DFT (PBEsol) gives In2S2Se (Cc) (-4.5% equibiaxial strain in (001)) a V/N of 22.0 Å³/atom.
RPBE predicts that AlMg (R-3m) has a V/N of 19.9 Å³/atom.
DFT (PBEsol) gives Co2PtSi6 (Immm) a V/N of 13.6 Å³/atom.
r2SCAN meta-GGA predicts that tetragonal TlInTe2 (I4/mcm) has a V/N of 34.1 Å³/atom. Experiment gives it a volume of 32.28 Å³/atom (diffraction).
r2SCAN meta-GGA gives Ge2HfTi (R-3m) a V/N of 18.6 Å³/atom.
vdW-DF-C09 predicts that Bi2Sb2Se3Te3 (Cm) (at 4.5 GPa) has a V/N of 28.1 Å³/atom.
DFT (PBEsol) predicts that CoNi4Si10 (I4/mmm) (ε_[100] = -1%, uniaxial) has a V/N of 12.8 Å³/atom.
GFN1-xTB (tight binding) predicts that MoNbS2Se2 (P3m1) has a V/N of 17.6 Å³/atom.